DFT results

1. rutile-type IrO2: DFT (PBEsol) density of electronic states g(E) within roughly 0.2 eV on either side of the Fermi level 0.468 states/eV per atom, unscreened plasma energy averaged over polarisation directions 3.958 eV, ab-plane unscreened plasma frequency 4.273 eV, unscreened plasma frequency along c 3.237 eV, (ρλ)_avg over directions 11.82 10⁻¹⁶ Ω m², basal-plane ρλ 10.56 10⁻¹⁶ Ω m²
2. CsCl-type AgMg, at 10 GPa: DFT (PBEsol) density of electronic states g(E) within roughly 0.2 eV on either side of the Fermi level 0.258 states/eV per atom, average v_F 12.94 10⁵ m/s, G_H 43.65 GPa, E_VRH 116.5 GPa, c11 140.9 GPa, c12 105.0 GPa; vs experimental value: AgMg (B2, Pm-3m) at ambient pressure: C12 = 56 GPa (single crystal, 298 K); AgMg (beta', Pm-3m) at ambient pressure: C11 = 83.8 GPa (single crystal, 300 K)
3. Pb (Fm-3m), at 2 GPa: AM05 density of electronic states g(E) within roughly 0.2 eV on either side of the Fermi level 0.473 states/eV per atom, average v_F 14.93 10⁵ m/s
4. CTiW (P3m1): DFT-LDA density of electronic states g(E) within roughly 0.2 eV on either side of the Fermi level 0.375 states/eV per atom, average v_F 2.196 10⁵ m/s, unscreened plasma energy averaged over polarisation directions 1.726 eV, ab-plane unscreened plasma frequency 1.608 eV, unscreened plasma frequency along c 1.941 eV, (ρλ)_avg over directions 43.21 10⁻¹⁶ Ω m²
5. Cu2TaTi (P4/mmm): WC density of electronic states g(E) within roughly 0.2 eV on either side of the Fermi level 1.015 states/eV per atom, average v_F 2.143 10⁵ m/s, spin polarization near the Fermi level -4.39 %, largest atomic spin magnetic moment 0.251 Bohr magnetons
6. AlB2-type MgB2 (P6/mmm), -1.5% uniaxial strain along [11-20]: DFT (PBE) density of electronic states g(E) within roughly 0.2 eV on either side of the Fermi level 0.230 states/eV per atom, average v_F 8.476 10⁵ m/s, unscreened plasma energy averaged over polarisation directions 7.056 eV, (ρλ)_avg over directions 9.026 10⁻¹⁶ Ω m², ΔE vs. the undeformed cell 2.791 meV atom⁻¹, longitudinal stress in uniaxial tension (+) or compression (−) -6.229 GPa; vs experimental value: unstrained MgB2 (P6/mmm): plasma energy = 6.3 eV (in the basal plane, 295 K, ellipsometry and reflectivity)
7. AgAl3 (I4/mmm): DFT (PBEsol) density of electronic states g(E) within roughly 0.2 eV on either side of the Fermi level 0.329 states/eV per atom, average v_F 13.30 10⁵ m/s, unscreened plasma energy averaged over polarisation directions 10.15 eV, ab-plane unscreened plasma frequency 10.31 eV, unscreened plasma frequency along c 9.800 eV, (ρλ)_avg over directions 6.713 10⁻¹⁶ Ω m²
8. ordered Ta0.5Nb0.5B (P-6m2), on the lattice of TaNbC2: DFT (PBEsol) density of electronic states g(E) within roughly 0.2 eV on either side of the Fermi level 0.204 states/eV per atom, average v_F 4.100 10⁵ m/s, unscreened plasma energy averaged over polarisation directions 2.777 eV, ab-plane unscreened plasma frequency 2.272 eV, unscreened plasma frequency along c 3.579 eV, (ρλ)_avg over directions 37.30 10⁻¹⁶ Ω m²
9. fcc Ti, at 4 GPa: DFT-LDA density of electronic states g(E) within roughly 0.2 eV on either side of the Fermi level 1.599 states/eV per atom, average v_F 3.743 10⁵ m/s, unscreened plasma energy averaged over polarisation directions 6.342 eV, (ρλ)_avg over directions 4.972 10⁻¹⁶ Ω m²; vs experimental value: Ti (P63/mmc) at ambient pressure: plasma energy = 2.52 eV (Drude fit by eye to infrared optical constants)
10. LaSi2 (I4/mmm): SCAN density of electronic states g(E) within roughly 0.2 eV on either side of the Fermi level 0.374 states/eV per atom, average v_F 7.742 10⁵ m/s
11. C15 LaRh2: DFT-LDA density of electronic states g(E) within roughly 0.2 eV on either side of the Fermi level 0.462 states/eV per atom
12. AgLi (P-6m2), on the lattice of LiPt: DFT (PBE) density of electronic states g(E) within roughly 0.2 eV on either side of the Fermi level 0.308 states/eV per atom, average v_F 10.01 10⁵ m/s, unscreened plasma energy averaged over polarisation directions 7.938 eV, ab-plane unscreened plasma frequency 8.271 eV, unscreened plasma frequency along c 7.226 eV, (ρλ)_avg over directions 8.492 10⁻¹⁶ Ω m²
13. Hf3MoN4 (P-6m2): DFT (PBE) density of electronic states g(E) within roughly 0.2 eV on either side of the Fermi level 0.531 states/eV per atom
14. BNb (Cmcm), on the lattice of WB: PW91 density of electronic states g(E) within roughly 0.2 eV on either side of the Fermi level 0.214 states/eV per atom, average v_F 6.537 10⁵ m/s
15. LaRhSi3 (I4mm): r2SCAN meta-GGA density of electronic states g(E) within roughly 0.2 eV on either side of the Fermi level 0.338 states/eV per atom, unscreened plasma energy averaged over polarisation directions 4.232 eV, ab-plane unscreened plasma frequency 4.353 eV, unscreened plasma frequency along c 3.981 eV, (ρλ)_avg over directions 17.16 10⁻¹⁶ Ω m², basal-plane ρλ 16.62 10⁻¹⁶ Ω m²
16. C2Mo2NTa (P-3m1): DFT (PBE) density of electronic states g(E) within roughly 0.2 eV on either side of the Fermi level 0.473 states/eV per atom